Computed values

trigonal W₂Se₃Te (P3m1, No. 156), +1.5% biaxial strain in the (0001) plane by M06-SX => theoretical minimum direct band gap 1.373 eV
tetragonal CaBa₄Se₅ (I4/mmm, No. 139) by rVV10 => theoretical minimum direct band gap 1.813 eV
Ga4P3As (P3m1), +1% biaxial strain in the (11-20) plane, other dimensions held by DFT (r2SCAN) => theoretical minimum direct band gap 1.343 eV
LaAs2O4Br (P4/mmm) by CAM-B3LYP => theoretical minimum direct band gap 3.884 eV
HfSeH2 (Pmn21), -2% uniaxial strain along [100] by DFT (r2SCAN) => theoretical minimum direct band gap 0.588 eV
rhombohedral Pb₄SSeTe₂ (R3m, No. 160) by hybrid DFT (HSE06) => theoretical minimum direct band gap 0.979 eV
AuAlS2 (R-3m), +2% biaxial strain in the (0001) plane, other dimensions held by PBEsol+D3(BJ) => theoretical minimum direct band gap 2.059 eV
orthorhombic Ba₄SSe₃ (Pmmm, No. 47) by hybrid DFT (HSE06) => theoretical minimum direct band gap 2.872 eV
CaAg2S2 (I41/amd) by hybrid DFT (HSE06) => theoretical minimum direct band gap 2.807 eV
cubic Al₃InAs₄ (P4̄3m, No. 215), +0.8% uniaxial strain along [001] by DD-r²SCANH => theoretical minimum direct band gap 2.275 eV
Na2TlInBr4 (P2/m) by hybrid DFT (HSE06) => theoretical minimum direct band gap 3.445 eV
monoclinic In₂Sr₂O₂Te₃ (C2/m, No. 12) by hybrid DFT (HSE06) => theoretical minimum direct band gap 1.482 eV, G_VRH 19.60 GPa, VRH Young's modulus 49.96 GPa, Poisson's ratio (Voigt–Reuss–Hill average) 0.275, polycrystalline P-wave velocity 3.298 km s⁻¹, transverse sound velocity v_t of the polycrystalline aggregate 1.839 km s⁻¹
zinc-blende SiGe (F4̄3m, No. 216), +2% biaxial strain in the (110) plane by TASK => theoretical minimum direct band gap 2.134 eV
monoclinic Sr₂Sb₂O₅ (C2/m, No. 12) by hybrid DFT (HSE06) => theoretical minimum direct band gap 2.648 eV
gray Se by HSE06+D3 => theoretical minimum direct band gap 2.381 eV [measured: smallest direct gap 1.95 eV (at an unstated temperature)]
hexagonal BeRbAs (P6̄m2, No. 187) by DFT (PBEsol) => theoretical minimum direct band gap 0.826 eV
monoclinic Ga₂MgGeN₄ (Pm, No. 6), on the lattice of MgAl2GeN4 by hybrid DFT (HSE06) => theoretical minimum direct band gap 3.275 eV
PbNb2O6 (C2/m) by hybrid DFT (HSE06) => theoretical minimum direct band gap 4.164 eV
Sr2Sn (Fm-3m) by r²SCANh => theoretical minimum direct band gap 1.089 eV
CdTe, +0.75% shear strain between [110] and [001] by hybrid DFT (HSE06) => theoretical minimum direct band gap 1.497 eV [measured: unstrained CdTe (zincblende, F-43m): band gap 1.49 eV (298 K, direct)]
LuSi2NbO8 (I-4), on the lattice of ScSi2NbO8 by SCAN+rVV10 => theoretical minimum direct band gap 3.236 eV
trigonal GaPbCsCl₆ (P312, No. 149), on the lattice of CsPbInCl6 by DFT (r2SCAN) => theoretical minimum direct band gap 4.074 eV
monoclinic In₂SrI₄ (C2/m, No. 12), -0.8% biaxial strain in the (010) plane by DFT (r2SCAN) => theoretical minimum direct band gap 2.691 eV
orthorhombic Al₂In₂NP₃ (Pmm2, No. 25), +3% uniaxial strain along [010], other dimensions held by HISS => theoretical minimum direct band gap 1.138 eV, ΔE vs. the undeformed cell 10.07 meV atom⁻¹, uniaxial stress σ (positive in tension) 5.342 GPa